Calculations on monoclinic Li2CoInO4 (lithium cobalt indium oxide) [C2/m] with hybrid DFT (HSE06) yield a computed least direct gap of 4.51 eV and a density of 5.55 g/cm³.
Calculations on AgIn3SnP4 [R3m] with hybrid DFT (HSE06) yield a computed least direct gap of 0.86 eV.
With hybrid DFT (HSE06), we obtain for monoclinic Li4AlVN4 (lithium aluminum vanadium nitride) [P2/m] (without spin polarization) a computed least direct gap of 0.89 eV and a density of 3.29 g/cm³.
With DFT (r2SCAN), we obtain for monoclinic LiMoO2 (lithium molybdenum oxide) [C2/c] a computed least direct gap of 1.34 eV.
Calculations on orthorhombic VOBr [Pmmn] with hybrid DFT (HSE06) yield a computed least direct gap of 2.95 eV.
Calculations on orthorhombic CsBaBr3 (cesium barium bromide) [Cmcm] with hybrid DFT (HSE06) yield a computed least direct gap of 5.71 eV.
With hybrid DFT (HSE06), we obtain for orthorhombic NbBr4 (niobium bromide) [Cmce] a computed least direct gap of 1.35 eV.
Calculations on trigonal Bi2HgO6 (bismuth mercury oxide) [P-31m] with hybrid DFT (HSE06) yield a computed least direct gap of 1.07 eV, a density of 9.10 g/cm³ and an energy above competing phases of 149 meV/atom.
Calculations on tetragonal ZnIn2SnN4 (zinc indium tin nitride) [P-42m] with hybrid DFT (HSE06) yield a computed least direct gap of 0.78 eV.
With hybrid DFT (HSE06), we obtain for tetragonal TlInTe2 [I4/mcm] a computed least direct gap of 1.21 eV, a density of 7.01 g/cm³ and an energy above competing phases of -76 meV/atom.
With hybrid DFT (HSE06), we obtain for cubic IrTeI [F-43m] a computed least direct gap of 1.70 eV.
With hybrid DFT (HSE06), we obtain for rhombohedral PbSnO3 (lead tin oxide) [R-3] a computed least direct gap of 4.40 eV. Experimentally, PbSnO3 (Fd-3m) has a band gap of 2.8 eV (powder, UV-vis diffuse reflectance).
Calculations on GdVWO6 [Pc] with DFT (r2SCAN) yield a computed least direct gap of 0.53 eV.
With DFT (r2SCAN), we obtain for rhombohedral Li3BaF5 (lithium barium fluoride) [R3m] a computed least direct gap of 8.19 eV.
Calculations on trigonal KBe2H5 (potassium beryllium hydride) [P321] with DFT (r2SCAN) yield a computed least direct gap of 6.08 eV.
Calculations on rhombohedral LaAl3(BO3)4 [R32] with DFT (r2SCAN) yield a computed least direct gap of 5.49 eV.
With r2SCAN+U, we obtain for monoclinic Ni2MnO4 (nickel manganese oxide) [C2/m] a computed least direct gap of 1.01 eV.
Calculations on monoclinic Mg3Se5I4 [C2] with HSE06+D3 yield a computed least direct gap of 2.38 eV, a density of 4.36 g/cm³ and an energy above competing phases of 80 meV/atom.
Calculations on NaCl-type LaP with hybrid DFT (HSE06) yield a computed least direct gap of 0.49 eV.
With hybrid DFT (HSE06), we obtain for Cs2ThI3Cl3 [P3m1] a computed least direct gap of 4.39 eV.
Calculations on NaIn2GaF6 [Fm-3m] with hybrid DFT (HSE06) yield a computed least direct gap of 4.08 eV.
Calculations on monoclinic K3Na2LiTeO6 [Cc] with r2SCANh yield a computed least direct gap of 4.06 eV, a computed band gap with spin-orbit coupling of 4.03 eV, a density of 3.55 g/cm³ and an energy above competing phases of -13 meV/atom.
Calculations on tetragonal K2Hg6S7 (potassium mercury sulfide) [P-42_1m] with HSEsol yield a computed least direct gap of 2.30 eV, a density of 6.12 g/cm³ and an energy above competing phases of 27 meV/atom. In the lab, it shows a band gap of 1.51 eV and a density of 6.43 g/cm³ (X-ray density).
With hybrid DFT (HSE06), we obtain for triclinic Hg3TeI4 [P1] a computed least direct gap of 2.14 eV, a density of 6.00 g/cm³ and an energy above competing phases of 4 meV/atom. Experimentally, Hg3TeI4 (cubic, F-43m) has a density of 7.03 g/cm³ (experimental; cell contents Hg2.48Te0.8I3.20).